{"formula": "Re24Ni4Al", "sg": "I-43m", "xc": "DFT-PBE", "V/N [A^3/atom]": 15}
{"formula": "palladium diarsenide", "sg": "No. 139", "case": "+2.4% biaxial strain in the (001) plane, other dimensions held", "xc": "vdW-DF-cx", "electronic DOS in a window of about ±0.2 eV centered on the Fermi energy [states/eV per atom]": 0.443, "mean Fermi velocity ⟨vF⟩ [10⁵ m/s]": 7.412, "E_strain [meV atom⁻¹]": 12.39, "mean biaxial stress (tension positive) [GPa]": 4.303}
{"formula": "Sn3Ge3Se3TeS2", "sg": "No. 38", "case": "at 0.5 GPa", "xc": "DFT-PBEsol", "distance from Sn to its farthest first-shell neighbor [angstrom]": 3.136, "volumetric strain [%]": -1.040}
{"formula": "TiPtPd2Si4", "sg": "Pm", "case": "at 10 GPa", "xc": "revPBE", "V/N [A^3/atom]": 14}
{"formula": "cubic perovskite lanthanum aluminium oxide", "case": "-1% biaxial strain in the (001) plane", "xc": "DFT-PBE", "V/N [A^3/atom]": 11, "experimental value": "unstrained LaAlO3 (Pm-3m): volume 11.11 Å³/atom (diffraction)"}
{"formula": "Mo2S3Se", "sg": "No. 156", "xc": "HSE06@PBE", "calculated VBM–CBM gap [eV]": 1.2, "experimental value": "Mo2S3Se (alloy, P63/mmc): optical gap 1.79 eV (1 layer, photoluminescence)"}
{"formula": "CdZnSe2", "sg": "No. 186", "xc": "Stillinger-Weber (force field)", "remark": "without LO-TO splitting", "highest-frequency Γ mode without LO–TO splitting [cm⁻¹]": 318}
{"formula": "RuCoNi3Al5", "sg": "No. 38", "case": "+1.5% uniaxial strain along [010]", "xc": "PET-OMat-S (machine-learned potential)", "V/N [A^3/atom]": 12}
{"formula": "ZrHfO4", "sg": "No. 119", "xc": "RPBE", "V/N [A^3/atom]": 15}
{"formula": "Bi2Te2S", "case": "two-dimensional (2D) nanosheet", "xc": "PBE+D3", "remark": "doubtful", "ionization energy [eV]": 5.3}
{"formula": "MgSnC2N4", "sg": "No. 12", "xc": "DFT-PBE", "hole effective mass mh* harmonically averaged over directions [m_e]": 0.361}
{"formula": "MgZn3O4", "sg": "Cm", "case": "-1% uniaxial strain along [001]", "xc": "DFT-PBE", "calculated VBM–CBM gap [eV]": 1.4, "experimental value": "Mg0.25Zn0.75O (alloy, wurtzite, P63mc): band gap 3.8 eV (film, 300 K, optical absorption)"}
{"formula": "Ag2AuSn", "sg": "No. 59", "xc": "DFT-PBE", "remark": "doubtful: it includes the strain energy of another functional's geometry", "formation energy per atom [eV per atom]": 0.0}
{"formula": "Ge3Si3N8", "sg": "No. 5", "case": "-2% biaxial strain in the (100) plane", "xc": "DFT-PBEsol", "electron band mass [m_e]": 0.41}
{"formula": "BaAgBi", "sg": "No. 194", "xc": "DFT-PBEsol", "V/N [A^3/atom]": 32, "experimental value": "volume 32.17 Å³/atom (293 K, diffraction)"}
{"formula": "BiCrMoO6", "sg": "P42nm", "xc": "PBE+U", "maximum site-projected spin moment [μ_B]": 2.930}
{"formula": "HfZr3Si4", "sg": "Pm", "case": "on the lattice of HfTi3Si4", "xc": "DFT-PBEsol", "average nearest-neighbor distance ⟨dNN⟩ [angstrom]": 2.481, "mean bond length between the Zr site and its 7 nearest neighbours [angstrom]": 2.644}
{"formula": "AsVSe4", "sg": "No. 187", "xc": "DFT (LDA)", "remark": "doubtful: it includes the strain energy of another functional's geometry", "formation energy per atom [eV per atom]": -0.3}
{"formula": "rutile tin(IV) oxide", "sg": "No. 136", "xc": "DFT-r2SCAN", "remark": "without LO-TO splitting", "highest-frequency Γ mode without LO–TO splitting [cm⁻¹]": 765, "experimental value": "highest zone-centre phonon 779.5 cm⁻¹ (rutile, powder, 80 K, Raman spectroscopy)"}
{"formula": "NbNi3", "sg": "Pmmn", "case": "+1.5% biaxial strain in the (001) plane", "xc": "DFT-PBEsol", "electronic DOS in a window of about ±0.2 eV centered on the Fermi energy [states/eV per atom]": 0.666, "E_strain [meV atom⁻¹]": 5.936, "mean biaxial stress (tension positive) [GPa]": 5.463}
{"formula": "InAlPAs", "sg": "No. 25", "case": "+3% shear strain between [100] and [001]", "xc": "PBE0", "calculated Eg (direct) [eV]": 2.509}
{"formula": "Sn2ZrTiO6", "sg": "P4mm", "xc": "DFT-PBE", "remark": "doubtful", "c-axis length [angstrom]": 9.211}
{"formula": "MgZnGeO4", "sg": "Imma", "case": "-1% uniaxial strain along [100]", "xc": "rigid-ion Morse (force field)", "V/N [A^3/atom]": 10}
{"formula": "chalcopyrite CuBS2", "case": "+0.5% biaxial strain in the (001) plane", "xc": "MACE-MPA-0 (machine-learned potential)", "E_strain [meV atom⁻¹]": 0.301, "mean biaxial stress (tension positive) [GPa]": 0.675}